Within PBE0, Al3BP4 in R3m is found to have a volume of 18.2 Å³ per atom.
Ta2WRu in Fm-3m was studied in OFR2, where its volume equals 16.1 Å³ per atom.
monoclinic In₄Al₄P₃As₅ in Cm was studied in r2SCAN+D3(BJ)-ATM, where its volume equals 24.2 Å³ per atom.
orthorhombic ordered SrS₀.₂₅Se₀.₇₅ in Pmmm was studied in r²SCAN, where its volume equals 30.0 Å³ per atom.
trigonal H₂P₂ZrO₆ in P-3 was studied in SevenNet-0+D3(BJ) (machine-learned potential), where its volume equals 12.8 Å³ per atom. Experimentally, H2P2ZrO6 (P-3m1) has a volume of 12.89 Å³/atom (diffraction).
Within GGA-PBEsol, tetragonal HfTiN₂S in I4mm ((001) in-plane biaxial strain of +0.5%) is found to have a volume of 18.1 Å³ per atom.
Within PET-MAD-S 1.6 (machine-learned potential), monoclinic Ag₂ZnSiO₄ in Pc is found to have a volume of 13.0 Å³ per atom. Experimentally, it has a volume of 12.98 Å³/atom (diffraction).
TiO₂(B) in C2/m was studied in rigid-ion Morse (force field) (remark: doubtful: it relaxed to a cell whose proportions differ from the given one's by over 8%), where its volume equals 12.3 Å³ per atom. Experiment gives TiO2 (P42/mnm) a volume of 10.41 Å³/atom (diffraction).